full-Heusler SnTiNi2 / r²SCAN / E_f -0.4 eV/atom; vs expt.: formation enthalpy = -0.485 eV/atom (298 K, direct reaction calorimetry)
CaSnO3 (Pnma) / AM05 / cell volume per atom 12 A^3/atom; vs expt.: volume = 12.42 Å³/atom (diffraction)
B1 BaO / vdW-DF2 / E_f -2.9 eV/atom; vs expt.: formation enthalpy = -2.868 eV/atom
3C-SiC / BEEF-vdW / c33 388 GPa / c44 245 GPa / c66 245 GPa; vs expt.: C44 = 252 GPa (β (zincblende))
Cs3Sb2Br9 (P-3m1, trigonal), geometry from r2SCAN plus rVV10 nonlocal correlation / G₀W₀@r2SCAN / theoretical minimum direct band gap 3.20 eV; vs expt.: optical gap = 2.3 eV (powder)
RhGa3 (P42/mnm) / rVV10 / cell volume per atom 19 A^3/atom; vs expt.: RhGa3 (Cmc21): volume = 15.56 Å³/atom (diffraction)
Ga2Sn2S5 (gallium tin sulfide) (Pna21, orthorhombic) / r²SCAN / E_f -0.7 eV/atom
pyrite-type MnSe2 (Pa-3, cubic) / PBE+D3 (remark: D3 may have made this false) / cell volume per atom 19 A^3/atom; vs expt.: volume = 22.02 Å³/atom (diffraction)
monoclinic Sn5Cu6 / HSE06+D3 / bulk modulus B0 104 GPa; vs expt.: bulk modulus = 84.4 GPa (ultrasonic pulse-echo)
filled skutterudite Os4CeP12 / vdW-DF2 / E_f -0.5 eV/atom
orthorhombic AlGdO3 / RPBE / cell volume per atom 11 A^3/atom; vs expt.: volume = 10.38 Å³/atom (295 K, diffraction)
BaYb2CuO5 (Pnma) / HSE / theoretical minimum direct band gap 3.35 eV
Ba2SmInTe5 (barium samarium indium telluride) (Cmc21, orthorhombic) / r2SCAN0 (remark: 4f levels left out) / theoretical band gap 2.3 eV
wurtzite BeO, with r2SCAN cell and atomic positions / G₀W₀@r2SCAN / theoretical minimum direct band gap 11.20 eV; vs expt.: band gap = 10.5 eV (300 K, average over anisotropy)
AgI (silver iodide) (F-43m, cubic) / revPBE+D3 / cell volume per atom 34 A^3/atom; vs expt.: volume = 34.31 Å³/atom (diffraction)
skutterudite RhAs3 / HSE06+D3 / bulk modulus B0 149 GPa; vs expt.: bulk modulus = 130 GPa (skutterudite)